| Crystal | Space group | System | measured | Theory | Remark | Result |
|---|---|---|---|---|---|---|
| Al2In4S3Se3 | Cm | - | - | r2SCAN+D3(BJ) | doubtful: it includes the strain energy of another functional's geometry | ΔHf -0.7 eV atom⁻¹ |
| As2Nb | C2/m | Si_As defect (6-fold site), 8.33% Si doping | - | GGA-PBEsol | - | lattice parameter along the a axis 9.339 Å; b lattice parameter 3.319 Å; c 7.783 Å; ⟨dNN⟩ (dopant site, 6-fold coordination) 2.635 Å; volume change per atom -0.718 % |
| chalcopyrite CuSe2Tl | - | - | volume = 24.81 Å³/atom (diffraction) | PET-OMat-S (machine-learned potential) | - | average volume per atom 27 Å³ per atom |
| ThNi2P2 | P4/nmm | - | - | MACE-MPA-0 (machine-learned potential) | - | average volume per atom 15 Å³ per atom |
| AlAsInP | P3m1 | Zn_Al defect (site 1 of 3), substituted fraction x = 1/9 | - | PBE+D3 | doubtful: it includes the strain energy of another functional's geometry | energy of substitution 1.0 eV |
| MgO3Sn2 | Cmme | sheet, 1-layer | - | rev-vdW-DF2 | - | energy of cleavage 0.2 J m-2 |
| AlBi2FeO6 | R3 | V_Fe (q = 0) defect, periodic cell with 40 atoms | - | GGA-PBEsol | not the ground state | average outward displacement of the defect's nearest neighbors 0.134 Å; maximum atomic displacement in the host lattice 0.315 Å |
| AlGaN3Sc | I4mm | (110) slab, 8.6 Å thin film | - | vdW-DF | doubtful: it includes the strain energy of another functional's geometry | γ_surf 0.9 J m-2 |
| S4Sc4SeTe | - | sheet | - | GGA-PBE | - | ΔHf -1.6 eV atom⁻¹ |
| Na3PSe4 | P-421c | - | - | GGA-PBEsol | - | average electron effective mass 0.50 m0 |
| TiO | - | (10-11) film, about 7 Å thick | - | AM05 | - | work function Φ 3.5 eV |
| Co | Fm-3m | - | Co (cubic close-packed (fcc), nanocrystalline, Fm-3m): ordered moment = 1.8 μB (film, 21.6 nm, for Co, 300 K, SQUID magnetometry) | GGA-PBEsol | - | density of states within about 0.4 eV of the Fermi energy 1.131 states/eV per atom; near-EF spin polarization -62.77 %; max. atomic spin moment ms 1.630 μB |
| GeO6SnZn2 | R3 | Ge_Zn (q = 0) defect (site 2 of 2), periodic cell with 40 atoms | - | HSE06@PBE | - | theoretical maximum bandgap in the neighbourhood of the Fermi energy 2.107 eV; theoretical E_LUMO − E_HOMO 0.892 eV |
| Bi15Sb | R3m | - | - | r2SCAN meta-GGA | - | lattice parameter along the a axis 9.048 Å; c 24.66 Å |
| Ta2NbW3C5 | P1 | - | - | PET-OMAD-S (machine-learned potential) | - | ΔHf -0.3 eV atom⁻¹ |
| half-Heusler BiLuPt | - | (110) slab, 9.4 Å thin film | - | GGA-PBE | - | work function Φ 3.7 eV |
| lonsdaleite (C) | - | (0001) slab, 6.2-Å-thick slab passivated with hydrogen | bulk C (diamond, Fd-3m): band gap = 5.5 eV | HSE06@PBE | - | theoretical electronic band gap 3.4 eV |
| Hf3Se8Zr | P-3m1 | sheet, 2 ML | - | MACE-MPA-0+D3(BJ) (machine-learned potential) | - | energy of cleavage 0.5 J m-2 |
| WMoS4 | Pmma | sheet, 4 layers | - | optB88-vdW | - | ionisation energy 5.5 eV |
| half-Heusler HfNiSn | F-43m | Sb substituting for Sn, 1 in 8 | - | PET-OMat-S (machine-learned potential) | - | energy of substitution -0.1 eV |
| CsCl-type CsI | Pm-3m | (110) slab, 15.9 Å thin film | CsI (Pm-3m): electron affinity = 0.1 eV | GGA-PBE | - | electron affinity (EA) 1.4 eV |
| NbN | - | (11-20) film, about 7 Å thick, with Ta for the outermost Nb | - | optB86b-vdW | - | density of states within about 0.2 eV of the Fermi energy 0.550 states/eV per atom |
| Al3BiSb2V3 | C2 | - | - | GGA-PBE | - | theoretical electronic band gap 0.0 eV |
| Al2Cd | Immm | (100) slab, 7.2 Å thin film | - | GGA-PBEsol | - | average distance from each atom to its closest neighbor 2.769 Å; slab thickness d between the centres of the outermost atoms 5.832 Å; shortest interatomic distance d_min 2.718 Å |